Tl2SrPbI6 (space group C2/m)
functional: AM05
m<sub>e</sub>*: 0.35 mₑ

NaSn<sub>2</sub>As<sub>2</sub>(11-20) (space group No. 166), 6.1 Å slab
functional: DFT (PBE)
vacuum work function: 4.37 eV

fcc Cu
functional: PET-MAD-S 1.6 (machine-learned potential)
average volume per atom: 11.5 Å3/atom
measured: volume = 11.79 Å³/atom (293 K, diffraction)

zincblende AlAs(110) (space group No. 216), 10.0 Å slab
functional: MS2
IP: 5.63 eV
measured: AlAs (F-43m): ionisation energy = 6 eV

Ga2AsN (space group Cm), (010) surface, 16.0 Å film
functional: DFT (PBEsol)
mean nearest-neighbour distance: 2.060 Å
film thickness measured between the outermost atomic centers: 15.53 Å
minimum distance between any two atoms: 1.854 Å

CoSb3 (space group Im-3), neutral Co vacancy, 32-atom cell, Sb-rich
functional: SevenNet-0 (machine-learned potential)
ΔE<sub>f</sub>: 0.48 eV

MoSSe (space group P3m1)
functional: PBE+D3(BJ)
calculated maximum gap around the Fermi energy: 0.555 eV
calculated E<sub>gap</sub> (HOMO-LUMO): 0.555 eV
measured: MoSSe (P3m1): band gap = 1.96 eV (film, 1 layer, 13 K, scanning tunnelling spectroscopy)

GaSb-I(110), 17.3 Å slab
functional: MACE-MPA-0 (machine-learned potential)
γ<sub>surf</sub>: 0.43 J m⁻²

SnZnSe2 (space group R3m), sheet, 2 layers
functional: PBE+D3
remark: doubtful
IP: 6.23 eV

zincblende GaAs(110) (space group No. 216), 4.0 Å slab
functional: DFT (PBEsol)
γ<sub>surf</sub>: 0.56 J m⁻²
measured: surface energy = 0.76 J/m² (single crystal, (110) face, double cantilever beam)

CrF3 (space group R-3c), Zn substituting for Cr, 1 in 8
functional: DFT (PBEsol)
net spin magnetisation per cell: 20 Bohr magnetons
max. atomic spin moment m<sub>s</sub>: 2.699 Bohr magnetons

Ti<sub>2</sub>ZrSnO<sub>8</sub> (space group No. 82)
functional: WC
remark: doubtful: the cell and its end members may not have kept one structure
mixing energy relative to TiZrO<sub>4</sub> and TiSnO<sub>4</sub> in the I41/a structure: 1.394 meV atom⁻¹

BaSrPI (space group R3m)
functional: DFT (PBEsol)
lattice constant a: 4.575 Å
cell length c: 23.94 Å

Hf<sub>2</sub>Zr<sub>2</sub>NbN<sub>5</sub> (space group No. 160)
functional: AM05
electronic density of states near the Fermi level (within about 0.4 eV): 0.338 states/eV per atom

SnSi<sub>4</sub>Ge<sub>2</sub>C<sub>3</sub> (space group No. 8)
functional: PET-OMAD-S (machine-learned potential)
ΔE<sub>f</sub>: 0.24 eV per atom

LiSbTe<sub>2</sub> (space group No. 164)
functional: DFT (PBEsol)
incompressibility: 35 GPa

B2 CsBr, neutral Cs vacancy (V<sub>Cs</sub>), supercell of 32 atoms, under bromine-rich conditions
functional: MACE-MPA-0 (machine-learned potential)
ΔE<sub>f</sub>: -0.72 eV

ordered PtGe<sub>0.5</sub>Si<sub>0.5</sub>(100) (space group No. 31), 7.3 Å slab
functional: rev-vdW-DF2
vacuum work function: 5.00 eV

PdAg<sub>3</sub>(100) (space group No. 139), 8.2 Å slab
functional: EAM (force field)
γ<sub>surf</sub>: 1.10 J m⁻²

hexagonal Na<sub>3</sub>Sb(0001) (space group No. 194), 9.5 Å slab
functional: SCAN
calculated direct band gap: 0.983 eV
measured: Na3Sb (hexagonal, P63/mmc): band gap = 1.1 eV (n-type photocathode)

Li<sub>3</sub>Sb(11-20) (space group No. 194), 4.6 Å slab
functional: DFT (LDA)
IP: 3.62 eV
measured: Li3Sb (α, Na3As type, P63/mmc): ionisation energy = 3.9 eV (photoemissive threshold)

CoNi<sub>2</sub>Si<sub>6</sub>(10-10) (space group No. 164), 6.5 Å slab
functional: PET-OMat-S (machine-learned potential)
γ<sub>surf</sub>: 1.49 J m⁻²

MoRu3 (space group P63/mmc), neutral Ru vacancy, 24-atom cell
functional: r2SCAN+D3(BJ)-ATM
electronic density of states near the Fermi level (within about 0.4 eV): 0.956 states/eV per atom

TiGeSi(110) (space group No. 43), 6.4 Å slab
functional: DFT (r2SCAN)
calculated band gap E<sub>g</sub>: 0.00 eV